DFT results

Cd5STe4 (I-4m2, #119), neutral V_Te defect (site 2 of 2), 30-atom simulation cell / hybrid DFT (HSE06) / theoretical largest energy gap near the Fermi level 1.556 eV / theoretical energy gap between occupied and unoccupied states 1.556 eV
Cs2PoI6 (Fm-3m, #225) / hybrid DFT (HSE06) / theoretical largest energy gap near the Fermi level 2.385 eV / theoretical energy gap between occupied and unoccupied states 2.385 eV
calcium bismuth tin oxide CaBi2SnO6 (R3, #146) / mBJ / theoretical largest energy gap near the Fermi level 4.037 eV / theoretical energy gap between occupied and unoccupied states 4.037 eV
K2LiBO3 (C2), Zn substituting for B, 1 in 4 / hybrid DFT (HSE06) / theoretical largest energy gap near the Fermi level 3.252 eV / theoretical energy gap between occupied and unoccupied states 1.475 eV / total magnetization of the cell 1 μ_B / largest single-site spin moment (m_max) 0.412 μ_B
Ag3PSe4 (Pmn21, #31) / DFT-LDA / theoretical largest energy gap near the Fermi level 0.295 eV / theoretical energy gap between occupied and unoccupied states 0.295 eV
lithium mercury bromide Li2HgBr4 (I-42m, #121), neutral Hg_Li defect, 35-atom simulation cell / HISS / theoretical largest energy gap near the Fermi level 2.399 eV / theoretical energy gap between occupied and unoccupied states 0.996 eV / total magnetization of the cell 1 μ_B / largest single-site spin moment (m_max) 0.386 μ_B
AlSeI (C2/m), Te substituting for I, 1 in 12 / HISS (remark: doubtful) / theoretical largest energy gap near the Fermi level 1.785 eV
wolframite-type magnesium tungstate (P2/c, #13), Lu_W defect, 1 in every 8 substituted / mBEEF / theoretical largest energy gap near the Fermi level 2.489 eV / theoretical energy gap between occupied and unoccupied states 0.791 eV [measured: undoped MgWO4 (wolframite, P2/c): band gap = 4.06 eV (direct, optical absorption)]
Hf4ZrS9Se (P3m1, #156), neutral S_i defect, 45-atom simulation cell / optB88-vdW / theoretical largest energy gap near the Fermi level 0.518 eV / theoretical energy gap between occupied and unoccupied states 0.518 eV
magnesium zinc selenide MgZn3Se4 (P-43m, #215), Sb_Se defect, 1 in every 16 substituted / hybrid DFT (HSE06) / theoretical largest energy gap near the Fermi level 1.829 eV / theoretical energy gap between occupied and unoccupied states 0.000 eV
corundum-type indium oxide, Li_In defect, 25% Li substitution / DFT (r2SCAN) / theoretical largest energy gap near the Fermi level 2.437 eV / theoretical energy gap between occupied and unoccupied states 0.000 eV [measured: undoped In2O3 (corundum (α), R-3c): optical gap = 3.7 eV]
calcium gallium oxide CaGa4O7 (C2/c, #15), Se_O defect (site 1 of 4), 1 in every 14 substituted / evGW@r²SCAN / theoretical largest energy gap near the Fermi level 3.776 eV / theoretical energy gap between occupied and unoccupied states 3.776 eV
barium orthovanadate (R-3m, #166), Zr_V defect, 1 in every 4 substituted / DFT-LDA / theoretical largest energy gap near the Fermi level 3.129 eV / theoretical energy gap between occupied and unoccupied states 0.238 eV [measured: undoped Ba3V2O8 (R-3m): optical gap = 3.57 eV (powder, diffuse reflectance edge)]
Zr3S2Se4, Bi_Se defect (site 1 of 2) in a sheet, 1 in every 12 substituted / r²SCAN+D3(BJ)-ATM / theoretical largest energy gap near the Fermi level 0.230 eV / theoretical energy gap between occupied and unoccupied states 0.000 eV
lithium niobite (LiNbO2) / TASK / theoretical largest energy gap near the Fermi level 2.435 eV / theoretical energy gap between occupied and unoccupied states 1.960 eV
Cd3Zn5S4Se4 (P3m1), Sb substituting for Se (site 1 of 4), 1 in 12 / r²SCAN+D3(BJ) / theoretical largest energy gap near the Fermi level 0.799 eV / theoretical energy gap between occupied and unoccupied states 0.000 eV
WSTe, sheet / HISS / theoretical largest energy gap near the Fermi level 1.868 eV / theoretical energy gap between occupied and unoccupied states 1.868 eV
Mg3Cd2HgTe6 (Cm), neutral Cd vacancy (site 1 of 2), 36-atom cell / DFT (r2SCAN) / theoretical largest energy gap near the Fermi level 1.475 eV / theoretical energy gap between occupied and unoccupied states 0.000 eV
MgLa2TiO6 (C2/m), neutral O interstitial, 30-atom cell / r²SCAN+D3(BJ)-ATM / theoretical largest energy gap near the Fermi level 3.671 eV / theoretical energy gap between occupied and unoccupied states 3.671 eV
Cd4Sn5GeO16 (P-1, #2), neutral V_O defect (site 5 of 8), 26-atom simulation cell / hybrid DFT (HSE06) / theoretical largest energy gap near the Fermi level 1.884 eV / theoretical energy gap between occupied and unoccupied states 1.884 eV
lithium lanthanum ruthenium oxide LiLa2RuO6 (C2/m, #12), Re_Ru defect, 1 in every 4 substituted / PBEsol0 (remark: not the ground state; doubtful) / theoretical largest energy gap near the Fermi level 0.785 eV / theoretical energy gap between occupied and unoccupied states 0.000 eV / total magnetization of the cell 7 μ_B / largest single-site spin moment (m_max) 1.990 μ_B
Pb2STe (R3m, #160) / hybrid DFT (HSE06) / theoretical largest energy gap near the Fermi level 1.451 eV / theoretical energy gap between occupied and unoccupied states 1.451 eV
ZrSi3O8 (Cmmm) / hybrid DFT (HSE06) / theoretical largest energy gap near the Fermi level 4.750 eV / theoretical energy gap between occupied and unoccupied states 4.750 eV
Na3InP2O8 (C2/m), Se substituting for O (site 3 of 3), 1 in 24 / hybrid DFT (HSE06) / theoretical largest energy gap near the Fermi level 4.505 eV / theoretical energy gap between occupied and unoccupied states 4.505 eV